{"compound": "ZrNb3C4", "space_group": "Pmmm", "method": "DFT-r2SCAN", "volume [Å³ per atom]": 11.7}
{"compound": "zinc-blende ZnO", "system": "+4.5% biaxial strain in the (111) plane", "method": "Tersoff (force field)", "energy relative to the unstrained cell [meV/atom]": 31.63, "mean in-plane stress, positive in tension [GPa]": 8.622}
{"compound": "Ga2Re", "space_group": "P63/mmc", "method": "DFT-PBE", "density of states within about 0.2 eV of the Fermi level [states/eV per atom]": 0.368}
{"compound": "BeS2Zn", "space_group": "P3m1", "system": "+3% uniaxial strain along [0001]", "method": "HSE06@PBE", "calculated smallest direct gap [eV]": 4.110}
{"compound": "RuTi", "space_group": "R-3m", "method": "PET-OMAD-S (machine-learned potential)", "Poisson's ratio (Hill average)": 0.286, "longitudinal speed of sound in a polycrystal [km/s]": 6.260, "transverse speed of sound in a polycrystal [km/s]": 3.429, "elastic Debye temperature [K]": 471.1}
{"compound": "Cu2NiPt", "space_group": "I4/mmm", "method": "DFT-PBE", "mean Fermi velocity [10⁵ m/s]": 3.089}
{"compound": "germanium dioxide", "space_group": "P42/mnm", "system": "on the lattice of OsO2", "method": "PET-OMAD-S (machine-learned potential)", "remark": "without LO-TO splitting", "highest zone-center phonon [cm⁻¹]": 683, "measured": "unstrained GeO2 (rutile, P42/mnm): highest zone-centre phonon 870 cm⁻¹ (single crystal, nonpolarized backscattering Raman)"}
{"compound": "CN2VZr2", "space_group": "P3m1", "system": "on the lattice of Ti2VCN2", "method": "r2SCAN+rVV10", "calculated band gap [eV]": 0.00}
{"compound": "tantalum diphosphide", "space_group": "P6/mmm", "method": "DFT-PBEsol", "resistivity times mean free path, ρλ (in the basal plane) [10⁻¹⁶ Ω m²]": 6.045, "resistivity times mean free path, ρλ (along c) [10⁻¹⁶ Ω m²]": 4.366}
{"compound": "Au3CsTe2", "space_group": "P-3m1", "method": "WC", "calculated band gap [eV]": 1.62}
{"compound": "ZB indium phosphide", "method": "DFT-HSE06", "calculated band gap [eV]": 1.49, "measured": "band gap 1.34 eV (zinc blende, 300 K)"}
{"compound": "L21 InPt2Sc", "method": "DFT-r2SCAN", "lowest optical phonon at the zone centre (negative if imaginary) [cm⁻¹]": 61.83}